cubic ZrBi [P213], V_Bi^{0}, 32-atom cell by r2SCAN meta-GGA -> maximum displacement of a host atom from its unrelaxed position 0.158 Å
tetragonal FeIr4Al3 [P4/mmm], V_Fe^{0}, 32-atom cell by DFT (PBEsol) -> DOS within ~0.4 eV of EF 0.333 states/eV per atom, spin polarization P close to the Fermi level -21.03 %, total magnetization of the cell 12.54 Bohr magnetons, maximum site-projected spin moment 3.172 Bohr magnetons
TiNi6Ge [P4/mmm], neutral Ge-on-Ti antisite, 32-atom cell by DFT (PBEsol) -> DOS within ~0.4 eV of EF 0.654 states/eV per atom
trigonal Ba3CaFe2O9 [P-3m1], Cu_Fe, 1 in 6 by HSE06 hybrid DFT -> calculated HOMO-LUMO energy gap ΔEHL 1.073 eV, total magnetization of the cell 3 Bohr magnetons, maximum site-projected spin moment 2.725 Bohr magnetons
rhombohedral Na4LiI5 [R-3m], V_I^{0} (site 3 of 3), 30-atom cell, from the pure elements by HSE06 hybrid DFT -> defect formation enthalpy ΔHf 3.74 eV
wurtzite AlN by PET-OMAD-S (machine-learned potential) -> volume per atom 10.5 Å³ per atom; vs measured: volume 10.43 Å³/atom (diffraction)
trigonal TiSn3S8 [P-3m1], Br_S (site 3 of 4), 1 in 24 by r2SCAN+D3(BJ) (remark: doubtful: the moment doesn't fit the electron count, so bands are partly filled on this k-mesh) -> calculated largest eigenvalue gap in the neighborhood of the Fermi level 0.416 eV, calculated HOMO-LUMO energy gap ΔEHL 0.000 eV
tetragonal ZrTiN2 [I41/amd] by HSE06 hybrid DFT -> DOS within ~0.2 eV of EF 0.330 states/eV per atom
tetragonal UPS (100) [P4/nmm], 3.7 Å film by HISS -> calculated band-gap energy 0.00 eV; vs measured: bulk UPS (P4/nmm): band gap 0 eV (metallic, no gap)
tetragonal Zr3Co2Cu (110) [P4/mmm], 9.0 Å film by optPBE-vdW -> DOS within ~0.2 eV of EF 1.095 states/eV per atom
tetragonal K2MnCl4Br2 [I4/mmm], In_Mn, 1 in 4 by DD-RSH-CAM -> calculated HOMO-LUMO energy gap ΔEHL 0.000 eV, total magnetization of the cell 8 Bohr magnetons, maximum site-projected spin moment 3.800 Bohr magnetons
In3B2P2As3 [Cm], Sb substituting for P (3-fold site), 1 in 6 by N12 -> DOS within ~0.4 eV of EF 0.044 states/eV per atom
cubic Ta3Zn2N (001) [P4132], 5.2 Å film by HSE06 hybrid DFT -> EA 3.76 eV
Ir2NiCu2Al5 [Amm2] by r2SCAN meta-GGA -> cell length a 2.954 Å, b-axis lattice constant 4.182 Å, unit-cell edge length c 20.93 Å
monoclinic Zn2Ga2N2SO [Pm] by DFT (PBEsol) -> B0 133 GPa
orthorhombic Sr3Al2SnGe (100) [Imm2], 4.3 Å film by r2SCAN meta-GGA -> workfunction 2.84 eV
Mn2NiAl3 [P4/mmm], (110) surface, 5.9 Å film by HSE06 hybrid DFT (remark: doubtful) -> spin polarization P close to the Fermi level -50.87 %
tetragonal MgCo3Al2 [P4/mmm] by PET-OMat-S (machine-learned potential) (remark: without LO-TO splitting) -> highest phonon wavenumber at q = 0 (without LO–TO splitting) 381 cm-1
BaCaPb [Pnma], Sn substituting for Pb, 1 in 8 by r2SCAN meta-GGA -> substitution energy E_sub -0.11 eV
Ba2Pt2Al [R-3m], (11-20) surface, 6.5 Å film by r2SCAN+SOC (remark: doubtful: it includes the strain energy of another functional's geometry) -> surface energy 0.64 J m-2
tetragonal Ba3Ti2O6 [I4/mmm], V_Ba^{0} (9-fold site), 44-atom cell, from the pure elements by DFT (PBEsol) -> defect formation enthalpy ΔHf 1.72 eV
tetragonal Sc3Ir2Cu (110) [P4/mmm], 8.9 Å film by HSE03+SOC -> DOS within ~0.2 eV of EF 0.601 states/eV per atom
BaRuZnP, thin film exposing the (100) face, about 8 Å thick (on the ordered crystal's own axes), with Fe for the outermost Ru by r2SCAN meta-GGA -> calculated band-gap energy 0.00 eV
WTi2O6 [P-31m], (10-10) surface, 4.3 Å film by HSEsol -> net spin moment 0.22 Bohr magnetons per atom